DFT results

According to DFT-PBEsol, Fe3Co4Ni5 [P4/mmm] has a net magnetic moment of 1.44 μB per atom. At the RPA@r2SCAN level, 1T-NbSe2 [P-3m1] shows a formation energy of -0.90 eV per atom. According to r2SCAN+rVV10, Cd3Pb2Se4Te [R3m] (remark: doubtful) has a mean electron effective mass of 0.59 electron masses. At the PBEsol+DMFT level, Co2S [Cmcm] (at 4 GPa) shows a largest lasting moment of a d shell in the paramagnet of 0.299 μB, a largest instantaneous moment of a d shell of 1.491 μB and a mass enhancement of the quasiparticles of 1.608. At the TASK level, Hg4SeS [R-3m] shows a density of states within about 0.4 eV of the Fermi level of 0.260 states/eV per atom. At the DFT (LDA) level, TiMo3SSe7 [Cm] (at 2 GPa) shows a computed band gap of 0.00 eV. According to SevenNet-l3i5 (machine-learned potential), PdIn8 [I4/mmm] (remark: doubtful: it relaxed to a cell whose proportions differ from the given one's by over 8%) has a formation energy of -0.08 eV per atom. At the DFT (r2SCAN) level, Pt [Fm-3m] shows a bulk modulus of 274 GPa. Experiment gives it a bulk modulus of 278 GPa. At the DFT (r2SCAN) level, HfZr2Ni4As4 [Pm] (on the lattice of HfZr2Pd4As4) shows a density of states within about 0.4 eV of the Fermi level of 0.416 states/eV per atom. According to MACE-MPA-0 (machine-learned potential), Zr2NiRu [Pmc21] has a bulk modulus of 124 GPa. According to SevenNet-0 (machine-learned potential), Fe2PdNi5 [Pmmm] (remark: without LO-TO splitting) has a highest zone-center phonon frequency of 264 cm⁻¹. At the DFT (r2SCAN) level, AsGaCl6 [R-3] shows a formation energy of -0.89 eV per atom. At the PET-OMat-S (machine-learned potential) level, Nb3MoAl2C2 [P3m1] shows a volume of 14.5 Å³ per atom. According to DFT (r2SCAN), MgZnO2 [Pmn2_1] has a density of 4.273 g/cm³ and a mean distance to the nearest neighbour of 1.966 Å. At the DFT-PBEsol level, Co4Ni3Ir [P2/m] shows a volume of 11.0 Å³ per atom. At the DFT (r2SCAN) level, In4N2AsSb [P-4m2] (+1.5% uniaxial strain along [100]) shows a lattice constant c of 11.57 Å, a density of 6.247 g/cm³, a mean distance to the nearest neighbour of 2.362 Å, a shortest distance from As to its first shell of neighbours of 2.576 Å, a longest distance from As to its first shell of neighbours of 2.579 Å and a mean transverse strain of -0.606 %.